Sn2Si4C3Ge3 (Pmm2, #25), -1% biaxial strain in the (010) plane by r²SCAN -> D(E) averaged from about 0.4 eV below to about 0.4 eV above EF 0.050 states/eV per atom, strain energy 2.435 meV atom⁻¹, average in-plane normal stress (+ tensile, − compressive) -2.116 GPa
SrNb2O6 (Pbcn, #60) by MACE-MPA-0 (machine-learned potential) -> K0 85 GPa
Cs2PdHgBr6 (I4/mmm) by LDA (remark: doubtful: it includes the strain energy of another functional's geometry) -> enthalpy of formation -1.2 eV/atom
Li2GeS3 (Imm2) by MS-PBEl -> me* 0.46 m0
ZnGeSe (P3m1, #156), on the lattice of HgGeSe by LDA -> D(E) averaged from about 0.2 eV below to about 0.2 eV above EF 0.347 states/eV per atom, average band velocity magnitude at EF 6.817 10⁵ m/s
V2MoSe2Te4 (P3m1, #156) by r²SCAN+rVV10 -> magnetic moment per atom 0.2 Bohr magnetons per atom
GaNbO4 (C2/m), +0.75% uniaxial strain along [100] by HSE06 -> mean atomic volume 12 A^3/atom [measured: unstrained GaNbO4 (C2): volume 12.59 Å³/atom (diffraction)]
C2Cl4N3P (Cmcm, #63), at 1.5 GPa by DD-RSH-CAM -> calculated direct gap Eg,dir 6.880 eV
IrSb (Fm-3m) by PET-MAD-S 1.6 (machine-learned potential) -> K0 130 GPa
BaPbSe3 (I4/mcm, #140) by GGA-PBEsol -> mean atomic volume 32 A^3/atom
WCu3 (Fm-3m) by r²SCAN-L -> D(E) averaged from about 0.2 eV below to about 0.2 eV above EF 0.616 states/eV per atom, average band velocity magnitude at EF 3.330 10⁵ m/s
WMo6 (C2/m, #12), +0.8% biaxial strain in the (001) plane by GGA-PBEsol -> calculated VBM–CBM gap 0.0 eV
RbVOI4 (C2/m, #12) by TASK -> calculated VBM–CBM gap 0.0 eV
AgCu7 (Fm-3m, #225) by MACE-MPA-0 (machine-learned potential) -> min. optical phonon freq. at Γ (imag. as negative) 83.38 1/cm
Zr2V4TaMoGe4 (I4mm) by GGA-PBEsol -> mass density 8.549 g/cc, mean distance to the closest neighbouring atom 2.585 Å, a-axis length 5.097 Å, lattice parameter c 14.26 Å, mean distance d_avg of the 8 nearest atoms from the V site 2.552 Å
GdCr2Ge2 (I4/mmm) by HSE06 -> min. optical phonon freq. at Γ (imag. as negative) 95.93 1/cm
Cu2SnTe3 (Cmc21, #36), +2% biaxial strain in the (001) plane, other dimensions held by r²SCAN -> mean distance to the closest neighbouring atom 2.644 Å, minimum first-shell coordination distance d_min of Te 2.609 Å, longest Te bond length in the first coordination shell 2.902 Å
WAsBi (I4/mmm, #139) by HSE06 (remark: doubtful: it includes the strain energy of another functional's geometry) -> enthalpy of formation 0.2 eV/atom
ZrW2 (Fd-3m, #227) by PET-OMAD-S (machine-learned potential) -> K0 209 GPa
Ta4FeCu3 (Pmmm, #47) by WC -> magnetic moment per atom 0.1 Bohr magnetons per atom
Mo2WGe2 (P4/mbm, #127) by GGA-PBEsol (remark: without LO-TO splitting) -> highest phonon wavenumber at q = 0 (without LO–TO splitting) 312 1/cm
CIAs (Pmmn, #59) by HSE06+D3 -> calculated VBM–CBM gap 3.3 eV
Mg3HfTi2Ag6 (Cmmm, #65) by GGA-PBEsol -> D(E) averaged from about 0.4 eV below to about 0.4 eV above EF 0.716 states/eV per atom, spin polarization ratio near the Fermi energy 4.93 %, highest spin magnetic moment among all atomic sites 0.768 μB
CuInTe2 (Pmn21, #31) by HISS -> calculated VBM–CBM gap 0.7 eV [measured: CuInTe2 (chalcopyrite, I-42d): band gap 0.95 eV (298 K)]
Mg2HgCdSe4 (P3) by PET-OMat-S+D3(BJ) (machine-learned potential) -> mean atomic volume 27 A^3/atom
S (I4/mmm, #139), at 1 GPa by r²SCAN+D3(BJ) -> D(E) averaged from about 0.2 eV below to about 0.2 eV above EF 0.305 states/eV per atom, average band velocity magnitude at EF 9.384 10⁵ m/s
Zn5SeTe4 (I-4) by Stillinger-Weber (force field) -> G_Hill 24.60 GPa, Young's modulus (Voigt–Reuss–Hill average) 65.17 GPa, elastic constant C11 92.36 GPa, elastic constant C12 46.55 GPa, elastic constant C13 48.12 GPa, elastic constant C33 86.32 GPa
Ag2SrO2 (P-3m1, #164), on the lattice of Na2SrO2 by GGA-PBEsol -> D(E) averaged from about 0.2 eV below to about 0.2 eV above EF 0.364 states/eV per atom, G_Hill 32.08 GPa, Young's modulus (Voigt–Reuss–Hill average) 87.72 GPa, elastic constant C11 151.3 GPa, elastic constant C12 76.22 GPa, elastic constant C13 102.2 GPa
MgZnSe2 (P4/mmm, #123) by GGA-PBEsol -> D(E) averaged from about 0.2 eV below to about 0.2 eV above EF 0.287 states/eV per atom, average band velocity magnitude at EF 3.176 10⁵ m/s, G_Hill 40.21 GPa, Young's modulus (Voigt–Reuss–Hill average) 101.9 GPa, elastic constant C11 125.1 GPa, elastic constant C12 47.86 GPa
TiTaGaC (P-3m1, #164), on the lattice of HfTaGaC by GGA-PBEsol -> D(E) averaged from about 0.2 eV below to about 0.2 eV above EF 0.332 states/eV per atom
Kr (Fm-3m, #225) by LDA -> hole eff. mass (directional harmonic avg.) 1.358 m0, G_Hill 3.22 GPa, Young's modulus (Voigt–Reuss–Hill average) 8.34 GPa, elastic constant C11 9.42 GPa, elastic constant C12 5.58 GPa
Nb2O5 (C2/m, #12), +3% shear strain between [001] and [010] by PET-MAD-S 1.6+D3(BJ) (machine-learned potential) (remark: doubtful: it relaxed to a cell whose proportions differ from the given one's by over 8%) -> strain energy 0.843 meV atom⁻¹, stress in shear 0.526 GPa